Calculated properties

Crystal & Symmetry & System & observed & Functional & Remark & Result \\
\hline
ordered In₀.₈Al₀.₂P₀.₈Sb₀.₂ & Imm2, #44 & at 2 gigapascals & - & HSE06 & doubtful & 589 nm extinction coefficient 0.229 \\
CoNi₂ & C2/m, #12 & -3% axial strain along [010] at fixed cross-section & - & PBEsol & - & DOS near EF (about ±0.2 eV) 1.031 states/eV per atom; spin polarisation of the electronic states near the Fermi level -70.44 %; largest local spin magnetic moment μ_spin 1.629 μ_B; tension-positive uniaxial stress -10.76 GPa \\
CdPb₄Se₅ & I4/mmm, #139 & - & - & HSE06 & - & calculated min. direct gap 1.077 eV; hole effective mass (harmonic mean over directions) 0.224 m0 \\
YAu₂Zn₅ & Immm, #71 & -1.5% (001) biaxial strain & - & r²SCAN & - & cell volume per atom 17.4 Å3/atom \\
MnFePtNi5 & Amm2 & - & - & PBEsol & - & cell length a 3.561 angstrom; lattice constant b 7.159 angstrom; lattice parameter c 7.160 angstrom; calculated density 10.90 g/cc; mean nearest-neighbor separation 2.467 angstrom; distance from platinum to the closest atom in its first coordination shell 2.515 angstrom \\
ScHfP2 & R-3m & - & - & PBEsol & - & cell volume per atom 17.7 Å3/atom \\
ordered Mg₀.₅Zn₀.₅O & C2/m, #12 & at 8 gigapascals & Mg0.5Zn0.5O (alloy, P63mc): band gap = 4.5 eV (film) & PBEsol+D3 & - & calculated min. direct gap 2.560 eV \\
Zr₃Pt₄Sb₂As₂ & I4̄2m, #121 & - & - & r²SCAN & - & hole effective mass (harmonic mean over directions) 0.440 m0 \\
KBiZr₂O₆ & R3, #146 & - & - & HSE06 & - & cell length a 5.831 angstrom; lattice parameter c 14.63 angstrom; calculated density 6.091 g/cc; mean nearest-neighbor separation 2.136 angstrom \\
ordered CuIn₀.₅Al₀.₅O₂ & P2/m, #10 & at 1.5 gigapascals & - & PBEsol & - & CBM effective mass 0.57 m0 \\
WMn2Ge & P4/mmm & +1.5% biaxial strain in the (001) plane & - & r²SCAN & - & cell volume per atom 12.8 Å3/atom \\
Au₂HgSiSe₄ & I4̄2m, #121 & - & - & PBEsol & without LO-TO splitting & maximum zone-center phonon frequency (no LO-TO splitting) 369 1/cm \\
orthorhombic nickel germanide & - & [010]–[100] shear strain: +1.5% & - & r²SCAN & - & mean nearest-neighbor separation 2.324 angstrom; distance from germanium to the closest atom in its first coordination shell 2.324 angstrom; d_max from Ge to its first coordination shell 2.487 angstrom \\
TiNbGe₂Si₂ & F222, #22 & - & - & vdW-DF3-opt2 & - & DOS near EF (about ±0.2 eV) 0.303 states/eV per atom \\
Y2Zn2Co & Immm & at 15 GPa & - & PBEsol & - & DOS near EF (about ±0.2 eV) 0.586 states/eV per atom \\
CrMnF6 & R-3 & - & - & r2SCAN+rVV10 & - & cell volume per atom 11.4 Å3/atom \\
PbTiAs₂O₈ & C2/m, #12 & constrained to the BaTiAs₂O₈ lattice & - & TASK & - & median photon energy of the optical transitions 8.184 eV \\
Ga₆PAs₅ & C2, #5 & uniaxially strained by +1% along [100] & - & LDA & - & calculated min. direct gap 0.326 eV \\
ScIr₂Cd & Fm3̄m, #225 & constrained to the ScIr₂In lattice & - & r²SCAN & - & DOS near EF (about ±0.2 eV) 0.459 states/eV per atom; mean Fermi velocity ⟨vF⟩ 6.965 10⁵ m/s \\
Rb₂CsNbO₄ & Ama2, #40 & - & - & vdW-DF2 & - & calculated VBM–CBM gap 2.86 eV \\
YScGa₂N₄ & R3m, #160 & - & - & SevenNet-l3i5 (machine-learned potential) & - & wavenumber of the lowest-lying optical phonon at the Brillouin zone centre (negative if imaginary) -160.5 1/cm \\
SmCsSe₂ & R3̄m, #166 & - & - & HSE06 & - & net magnetization 1.25 μB/atom \\
TaGe & Fm3̄m, #225 & - & - & AM05 & - & DOS near EF (about ±0.2 eV) 0.611 states/eV per atom; mean Fermi velocity ⟨vF⟩ 5.958 10⁵ m/s; G_VRH 65.19 GPa; E_VRH 172.8 GPa; elastic tensor component C11 406.7 GPa; elastic tensor component C12 44.45 GPa \\
Zn₂Ni₁₂CuAg & Cmmm, #65 & -0.75% (001) biaxial strain & - & PET-OMat-S (machine-learned potential) & - & strain-induced change in total energy 1.179 meV atom⁻¹; average in-plane stress (tensile positive) -2.191 GPa \\
Cd3ZnHg2O6 & C2/c & - & - & r2SCANh & doubtful: it includes the strain energy of another functional's geometry & configurational energy relative to the ordered C2/m structure containing 67% unlike pairs 1.946 meV atom⁻¹ \\
CaLa2O4 & Fd-3m & - & - & CAM-B3LYP & - & calculated VBM–CBM gap 8.48 eV \\
Mn₂IrRh₂PtAl₂ & P4̄m2, #115 & P4̄m2-type order, 67% pairs of dissimilar atoms & - & PBEsol & - & DOS near EF (about ±0.4 eV) 0.393 states/eV per atom; spin polarisation of the electronic states near the Fermi level 47.30 %; largest local spin magnetic moment μ_spin 3.603 μ_B; configurational energy relative to the ordered P4̄m2 structure containing 100% unlike pairs 8.645 meV atom⁻¹ \\
carbon ditelluride & Cmce, #64 & - & - & rev-vdW-DF2 & - & E_onset (α = 10 μm⁻¹) 0.994 eV; optical reflectivity at a wavelength of 589 nm 42.42 %; n at 589 nm 3.288; 589 nm extinction coefficient 2.111; n at 193 nm 2.087; 193 nm extinction coefficient 1.273 \\
CaAuHg₃ & I4mm, #107 & - & - & PBEsol & - & calculated density 11.69 g/cc; mean nearest-neighbor separation 2.853 angstrom; cell length a 4.219 angstrom; lattice parameter c 13.39 angstrom; d_avg (Hg site to first-shell neighbours) 2.935 angstrom \\
IrCo₂CuGa₄ & R3̄m, #166 & - & - & HSE06 & doubtful: a missing or small moment may come from starting with too little spin, or none & formation energy from the elements -0.13 eV atom⁻¹ \\
MgLi₂GeS₄ & I4̄2m, #121 & - & - & r2SCAN-L & - & calculated min. direct gap 2.854 eV \\
PdNi₂InSb & P3m1, #156 & - & - & PBEsol & - & wavenumber of the lowest-lying optical phonon at the Brillouin zone centre (negative if imaginary) 88.91 1/cm \\